Crystal	Symmetry	System	Functional	Remark	Result	expt.
ordered PbHf₀.₅Ti₀.₅O₃	P4mm	-	PBE	doubtful	unit-cell parameter c 4.315 Å	-
Mo2Cr2CN3	P3m1	+1% biaxial strain in the (10-10) plane	PBE	doubtful	unit-cell parameter c 10.94 Å; crystal density 7.758 g cm⁻³; mean nearest-neighbor separation 2.089 Å; minimum distance from C to its nearest neighbors 2.051 Å; longest C–neighbour distance in the first coordination sphere 2.186 Å; ε⊥ (normal to the (101̄0) plane) -0.557 %	-
SiO₂	I4/mmm	uniaxial strain ε = -2% along [100]	r2SCAN	-	unit-cell parameter c 5.234 Å; crystal density 1.923 g cm⁻³; mean nearest-neighbor separation 1.603 Å; minimum distance from Si to its nearest neighbors 1.601 Å; longest Si–neighbour distance in the first coordination sphere 1.611 Å; average strain perpendicular to the loading direction 0.618 %	unstrained SiO2 (hexagonal quartz-like): density = 2.65 g/cm³
HfNbO₄ (hafnium niobium oxide)	I4₁/amd	-0.75% isotropic strain within the (100) plane	PBE	-	unit-cell parameter c 10.03 Å; crystal density 8.804 g cm⁻³; mean nearest-neighbor separation 2.169 Å; minimum distance from Hf to its nearest neighbors 2.180 Å; longest Hf–neighbour distance in the first coordination sphere 2.182 Å; ε⊥ (normal to the (100) plane) 0.453 %	-
ordered ZnSn₀.₅Ge₀.₅O₃	R3	-0.8% isotropic strain within the (101̄0) plane	PBEsol	-	unit-cell parameter c 13.47 Å; crystal density 6.712 g cm⁻³; mean nearest-neighbor separation 1.935 Å; minimum distance from Sn to its nearest neighbors 2.029 Å; longest Sn–neighbour distance in the first coordination sphere 2.124 Å; ε⊥ (normal to the (101̄0) plane) 0.677 %	-
AuGaSeTe	R3m	-	PBE+D3(BJ)	doubtful	unit-cell parameter c 24.50 Å; ⟨d⟩ from the Au site to its 4 NNs 2.658 Å	-
I-AuBr	I41/amd	+1.5% biaxial strain in the (001) plane	PBE+D3(BJ)	doubtful	unit-cell parameter c 9.041 Å; mean nearest-neighbor separation 2.452 Å; minimum distance from Au to its nearest neighbors 2.452 Å; longest Au–neighbour distance in the first coordination sphere 2.452 Å	unstrained AuBr (I41/amd): a = 6.94, c = 9.252 Å (diffraction)
SO₂	P4₁2₁2	-	PBE	doubtful	unit-cell parameter c 7.614 Å	-